First-principles data

Experiment gives unstrained SiC (α, P63mc) an electron mass of 0.6 m_e (averaged effective mass). Within GFN1-xTB (tight binding), 21R-SiC [R3m] ((11-20) biaxial strain, ε = +1%) is found to have an electron effective mass m* of 0.59 m₀. As measured, unstrained BaTiO3 (tetragonal, P4mm) has a smallest direct gap of 3.13 eV (single crystal, 298 K, from k^2 extrapolation, optical absorption edge). rhombohedral BaTiO3 (under uniaxial strain of -1.5% in the [0001] direction) was studied in TPSS, where its calculated minimum direct band gap equals 2.503 eV. Within DFT-r2SCAN, Ba2SnPbO6 [Fm-3m] is found to have a ΔE_f of -2.21 eV atom⁻¹. Within DFT-PBEsol, MgCdTe2 [R3m] ((0001) biaxial strain, ε = -2%) is found to have a calculated VBM–CBM gap of 1.29 eV. Experiment gives ZnS (F-43m) a band gap of 3.8 eV (sphalerite, p-type). Within PBEsol+D3(BJ), zincblende ZnS is found to have a calculated minimum direct band gap of 2.511 eV. Within mBJ, Cs2Zn3N2S [P6/mmm] is found to have a calculated VBM–CBM gap of 1.80 eV. Within DFT-PBE, TiNbN2 [I41/amd] is found to have a ΔE_f of -1.38 eV atom⁻¹. CsCl-type MgAu was studied in SevenNet-0 (machine-learned potential) (remark: without LO-TO splitting), where its highest-frequency Γ mode without LO–TO splitting equals 163 cm⁻¹. PbGe3SSe3 [R3m] was studied in DFT-PBEsol (remark: doubtful: it includes the strain energy of another functional's geometry), where its ΔE_f equals -0.35 eV atom⁻¹. TaNb2C3 [P-6m2] (at the lattice parameters of TaNb2N3) was studied in DFT-PBE, where its compression modulus equals 348 GPa. Within PET-OMat-S (machine-learned potential), In7GaAs6Sb2 [Pm] ((100) biaxial strain, ε = +0.8%) is found to have a strain energy of 1.096 meV atom⁻¹ and an average in-plane stress (σ_xx + σ_yy)/2 (tensile > 0) of 0.708 GPa. WVS4 [P-6m2] was studied in DFT (LDA) (remark: doubtful: it includes the strain energy of another functional's geometry), where its ΔE_f equals -1.11 eV atom⁻¹. Experiment gives Bi2O3 (Pccn) a = 4.955, b = 12.73, c = 5.585 Å (293 K, diffraction, on the paper's own axes). Within PBE+D3(BJ), ε-Bi2O3 (remark: doubtful) is found to have a cell length b of 12.76 Å. CaCNi3 [Pm-3m] was studied in r2SCAN+rVV10, where its magnetization M equals 0.36 μB per atom. La3RuAl2O9 [P4/mmm] was studied in SevenNet-l3i5 (machine-learned potential), where its mean atomic volume equals 11.7 Å³ per atom. In4BP5 [Cm] ((001) biaxial strain, ε = -1%) was studied in DFT-PBE, where its harmonic average of the effective mass of holes over crystal directions equals 0.123 m₀, its strain energy equals 1.781 meV atom⁻¹ and its average in-plane stress (σ_xx + σ_yy)/2 (tensile > 0) equals -1.201 GPa. Within Stillinger-Weber (force field), zincblende CdSe [F-43m] ((111) biaxial strain, ε = -0.75%) is found to have a strain energy of 1.116 meV atom⁻¹ and an average in-plane stress (σ_xx + σ_yy)/2 (tensile > 0) of -0.870 GPa. Ge5SiN8 [I-4] (-0.5% biaxial strain in the (001) plane) was studied in DFT-PBEsol, where its strain energy equals 0.516 meV atom⁻¹ and its average in-plane stress (σ_xx + σ_yy)/2 (tensile > 0) equals -1.199 GPa. KSbSe2 [P2/c] ((100) biaxial strain, ε = -3%) was studied in PET-MAD-S 1.6 (machine-learned potential) (remark: without LO-TO splitting), where its highest-frequency Γ mode without LO–TO splitting equals 220 cm⁻¹. Within DFT (LDA), Pb2ZnF6 [I4/mmm] is found to have a mean atomic volume of 13.0 Å³ per atom. PdAuSn8 [C222] was studied in DFT-PBEsol, where its mean atomic volume equals 25.6 Å³ per atom. Within DFT-PBEsol, InGaSeTe [Ima2] is found to have a mean atomic volume of 26.2 Å³ per atom. Within DFT (LDA), SnCdGe2N4 [Cm] is found to have a calculated minimum direct band gap of 0.575 eV. Measurements on SnO (P4/nmm) find a volume of 17.48 Å³/atom (diffraction). romarchite (SnO) was studied in PBE+D3(BJ), where its mean atomic volume equals 17.5 Å³ per atom.